Calculated properties

Within DFT (PBE), rhombohedral AuSbTeSe (space group R3m, #160) is found to have a density of states within about 0.2 eV of the Fermi energy of 0.335 states/eV per atom.

Within DFT (PBE), hexagonal Sm3Fe2Co9C4 (samarium iron cobalt carbide) (space group P6/mmm, #191) is found to have a ΔH_f of -0.11 eV/atom.

marcasite-type FeSe2 (space group Pnnm) was studied in r²SCAN+SOC, where its volume per atom equals 16.5 Å³ per atom. Experimentally, it has a volume of 16.58 Å³/atom (diffraction).

FeAg (space group R-3m) (+1.6% biaxial strain in the (10-10) plane, other dimensions held) was studied in WC, where its net spin moment equals 1.43 μ_B/atom.